First-principles data

Formula  Symmetry  System  Theory  Remark  Static dielectric constant ε<sub>0</sub>  expt.
smithsonite (ZnCO<sub>3</sub>)  -  +1.5% biaxial strain in the (0001) plane  DFT (PBEsol)  -  10.6  unstrained ZnCO3 (R-3c): static permittivity 9.58 (powder, coaxial line at 900 MHz)
InGa<sub>2</sub>Al<sub>3</sub>As<sub>6</sub>  P31m  -  DFT (PBE)  doubtful  14.3  -
rock-salt SrO  Fm-3m  +2% uniaxial strain along [001], other dimensions held  DFT (PBEsol)  -  21.7  unstrained SrO (cubic, Fm-3m): static permittivity 13.3
Mo<sub>2</sub>SSe<sub>3</sub>  P3m1  +1.5% biaxial strain in the (0001) plane  PBE+D3(BJ)  doubtful  14.6  -
tetragonal ZrO<sub>2</sub>  -  -  DFT (PBE)  -  92.1  static permittivity 26 (tetragonal, ceramic, 298 K, at 100 kHz)
CdZnF4  Cmmm  -2% uniaxial strain along [100]  DFT (PBEsol)  -  8.4  -
Be<sub>3</sub>ZnO<sub>4</sub>  I-42m  +0.5% biaxial strain in the (001) plane  DFT (PBEsol)  -  8.2  -
HfZrS<sub>3</sub>Se  P3m1  -  PBE+D3(BJ)  doubtful  38.7  -
A-type Y<sub>2</sub>O<sub>3</sub>  -  at 5 GPa  DFT (PBE)  -  18.7  Y2O3 (Ia-3): static permittivity 15 (gate dielectric)
scheelite-type BaMoO<sub>4</sub>  -  -  DFT (PBEsol)  -  10.1  static permittivity 9.84 (microwave dielectric measurement)
LaAgO<sub>2</sub>  R-3m  -  DFT (PBEsol)  -  11.8  -
LiCl  P63mc  -  DFT (PBE)  -  4.8  LiCl (rock-salt, Fm-3m): static permittivity 11.3
β-Si<sub>3</sub>N<sub>4</sub>  P6<sub>3</sub>/m  -  DFT (PBEsol)  -  8.2  static permittivity 7.9 (ceramic, hot-pressed, at 10 GHz)
cubic diamond (C)  -  +4.5% uniaxial strain along [001], other dimensions held  DFT (PBEsol)  -  5.9  unstrained C (diamond, Fd-3m): static permittivity 5.7 (CVD)
antifluorite Na<sub>2</sub>Te  -  -  DFT (PBE)  -  8.0  -
CsLiTeO<sub>4</sub>  I-4  -  DFT (PBE)  -  5.9  -